Calculated properties

## La3RhAg2In3 (space group P-62m)
PET-OMAD-S (machine-learned potential) results
atomic volume: 24 Å^3/atom

## AgIn₂SbTe₂ (space group Cmc2₁), (110) slab, film thickness 13.7 Å
r2SCAN+D4 results
valence band maximum below the vacuum level: 4.7 eV

## Cd₂STe (space group Pmn2₁)
HSEsol results
computed minimum direct energy gap: 1.093 eV

## InGa2AlAs4 (space group Pmm2), neutral Al-on-In antisite, 32-atom cell, from the pure elements
LDA results
remark: doubtful: it includes the strain energy of another functional's geometry
E_f: -0.5 eV

## Co2ZnSi, (110) film, about 11 Å thick (on the ordered crystal's own axes), with Fe for the outermost Co
HSE06 results
remark: doubtful
workfunction: 4.6 eV

## Cu₂InSn (space group Pmmn), (001) slab, film thickness 21.3 Å
SOGGA results
workfunction: 3.9 eV

## Ba₂CaMgPt₄Ga₄ (space group C2/m)
vdW-DF-C09 results
remark: doubtful: it includes the strain energy of another functional's geometry
mixing energy relative to BaCaPt₂Ga₂ and BaMgPt₂Ga₂ in the P3̄m1 structure: 7.667 meV/atom

## LaY₃In₂ (space group Pmc2₁), (110) slab, film thickness 4.7 Å
BEEF-vdW results
electronic density of states near the Fermi level (within about 0.2 eV): 1.305 states/eV per atom

## NbMo4 (space group Fmmm), (010) surface, 6.7 Å film
PBEsol results
surface energy: 3.1 J/m2

## TiAuAl, slab cut parallel to the (112̄0) plane, ≈9-Å-thick layer
MVS results
electronic density of states near the Fermi level (within about 0.2 eV): 0.909 states/eV per atom

## Mg₄GaSn (space group P4/mmm)
PBEsol results
C33: 75.54 GPa
C44: 27.85 GPa
VRH Poisson's ratio: 0.258
longitudinal wave velocity of the polycrystalline aggregate: 4.846 km/s
transverse sound velocity v_t of the polycrystalline aggregate: 2.768 km/s
elastic-constant Debye temperature T_D: 318.1 K

## SrOsO₃ (space group C2/m), (001) slab, film thickness 12.3 Å
LDA results
EA: 4.0 eV

## blossite (copper divanadate)
r2SCAN results
remark: not the ground state
max. atomic spin moment m_s: 0.677 μ_B
measured: ordered moment 0.93 μB (for Cu, neutron diffraction)

## Sc₄Al₃N₇ (space group Cm), Va_Sc× (site 2 of 4), 42-atom simulation cell
PBEsol results
remark: doubtful
net magnetic moment of the simulation cell (spin only): 0.274 μ_B
max. atomic spin moment m_s: 0.039 μ_B

## iron hemiboride (space group I4/mcm), (100) slab, film thickness 5.0 Å
r2SCAN results
electronic density of states near the Fermi level (within about 0.2 eV): 0.449 states/eV per atom
spin polarization near the Fermi level: -37.79 %
max. atomic spin moment m_s: 2.903 μ_B

## Ag₁₃In₂ (space group P1̄), (100) slab, film thickness 9.9 Å
r2SCAN results
surface energy: 1.0 J/m2

## Nb₃Si₂ (space group P4/mbm), Pb_Nb (6-fold site), 1/18 substitution
PBEsol results
electronic density of states near the Fermi level (within about 0.4 eV): 0.561 states/eV per atom

## K₂NiBr₅ (space group I4mm)
PBEsol results
max. atomic spin moment m_s: 0.651 μ_B

## Hf₂TaW₃Sn₂ (space group Cm)
r2SCAN results
electronic density of states near the Fermi level (within about 0.4 eV): 0.513 states/eV per atom

## CaY6Se8 (space group Fm-3m), neutral Y vacancy, 60-atom cell
r2SCAN results
remark: doubtful
electronic density of states near the Fermi level (within about 0.4 eV): 0.315 states/eV per atom

## HfZr₃Zn₂In₅ (space group Pm)
PET-OMat-S (machine-learned potential) results
bulk modulus B: 87 GPa

## Ag₂CuAl₂ (space group R3m), Va_Cu×, 35-atom simulation cell
r2SCAN results
electronic density of states near the Fermi level (within about 0.4 eV): 0.296 states/eV per atom

## W4Ru3Ni (space group Fmmm)
r2SCAN results
cell parameter a: 5.484 Å
cell parameter along the b axis: 5.495 Å
c: 15.27 Å
density: 15.84 g/cc
average nearest-neighbor distance: 2.715 Å
mean separation ⟨d⟩ between nickel and its 12 closest neighbors: 2.721 Å

## HfZrVSe₆ (space group R3)
r2SCAN+D3(BJ) results
remark: doubtful: the cells may be in different spin or electronic states, so their differences needn't come from the stated change
net magnetic moment μ: 0.1 μB per atom

## B20 PdGa, (001) slab, film thickness 14.6 Å
r2SCAN+D3(BJ)-ATM results
workfunction: 4.5 eV

## Mg₂Zn₃S₄Se (space group Cm), Va_Zn× (next to 3 S and 1 Se), 30-atom supercell, referenced to the pure elements
WC results
remark: doubtful: it includes the strain energy of another functional's geometry
E_f: 4.0 eV

## EuIn₂ (space group Imma)
PET-OMat-S (machine-learned potential) results
enthalpy of formation: -0.5 eV/atom

## Ta4Ru3Al (space group P4/mmm)
PET-OMAD-S (machine-learned potential) results
atomic volume: 16 Å^3/atom

## Y₃PSb₂ (space group I4/mmm), (001) slab, film thickness 8.9 Å
HSE06 results
workfunction: 4.2 eV

## HfCo5 (space group F-43m), Cu substituting for Co (16-fold site), 1 in 20
SevenNet-l3i5 (machine-learned potential) results
energy of substitution: -0.1 eV

## L12 NbRu₃, Mn_Nb, 1/8 substitution
AM05 results
remark: doubtful
net magnetic moment of the simulation cell (spin only): 1.003 μ_B

## PdNiCu (space group I4mm), (110) slab, film thickness 5.6 Å
PBEsol results
net magnetic moment μ: 0.3 μB per atom